Calculated properties

Crystal  Space group  Case  experiment  Method  Remark  Result
AlAs (aluminium arsenide)  -  (110)-oriented film, approximately 14 Å thick, with N on the outermost As sites  -  PBE+D3(BJ)  -  workfunction 4.66 eV
Fe8CN  Fm-3m  -  -  DFT (PBE)  -  average DOS within approximately ±0.4 eV of the Fermi level 1.070 states/eV per atom; degree of spin polarisation around EF -37.08 %; maximum spin magnetic moment on a single atom 3.030 μ_B
monoclinic hafnium(IV) oxide  -  -  band gap = 6.0 eV (monoclinic, approximate)  r2SCAN+rVV10  -  computed width of the largest electronic gap close to EF 4.517 eV; computed ε(lowest unoccupied) − ε(highest occupied) 4.517 eV
HfSnS4  P3m1  P incorporated on the S sublattice (site 3 of 4), dopant: P, 2.78%  -  PBE+D3(BJ)  doubtful: the moment doesn't fit the electron count, so bands are partly filled on this k-mesh  net spin magnetisation per cell 0.770 μ_B; maximum spin magnetic moment on a single atom 0.196 μ_B
NbWS2Se2  P-6m2  Sb incorporated on the Nb sublattice, on 1 of 4 sublattice sites  -  PBE+D3(BJ)  -  average DOS within approximately ±0.4 eV of the Fermi level 0.239 states/eV per atom
RuCoSi2  P21  (001) slab, film thickness 9.1 Å  -  DFT (PBEsol)  -  magnetic moment per atom 0.00 μ_B/atom
RuCoPd2Si8  R-3m  -  -  DFT (PBE)  -  average DOS within approximately ±0.4 eV of the Fermi level 0.297 states/eV per atom
Sr2H3I  P-3m1  -  a = 4.26, c = 7.749 Å  DFT (PBE)  -  lattice parameter a 4.249 Å; lattice parameter c 7.717 Å
rock salt hafnium(III) nitride  Fm-3m  -  -  DFT (PBEsol)  -  average DOS within approximately ±0.2 eV of the Fermi level 0.298 states/eV per atom; average electron speed at the Fermi level 11.06 10⁵ m/s
Pd2As  P-62m  -  Pd2As (Cmc21): volume = 14.98 Å³/atom (diffraction)  DFT (PBEsol)  -  cell volume per atom 15.2 A^3/atom
ZrGeSi4N8  P1  -  -  vdW-DF-cx  doubtful  directional harmonic mean hole mass ⟨1/mh*⟩⁻¹ 1.512 m₀
WMo6  C2/m  (001) slab, film thickness 10.4 Å  -  r2SCAN meta-GGA  -  average DOS within approximately ±0.2 eV of the Fermi level 0.865 states/eV per atom
SnGeS2Se2  P2/m  two-dimensional (2D) nanosheet, 1L nanosheet  -  PBEsol+D3(BJ)  -  ionisation energy 5.83 eV
In2Ga2SSe3  Cm  sheet, 1 layer  -  PET-OMat-S+D3(BJ) (machine-learned potential)  -  energy of cleavage 0.30 J/m2
ZrSi2 (zirconium disilicide)  Cmcm  (001) slab, film thickness 5.5 Å  ZrSi2 (Cmcm): work function = 4.1 eV  DFT (PBE)  -  workfunction 4.28 eV
tetrataenite (NiFe)  -  (110) slab, film thickness 10.5 Å  -  DFT (PBEsol)  -  workfunction 4.73 eV